(NH4)2S5 (P21/c): theory against experiment

Volume
- calculated, r2SCAN+rVV10: 12.76 Å³/atom
- measured: 13.35 Å³/atom (diffraction)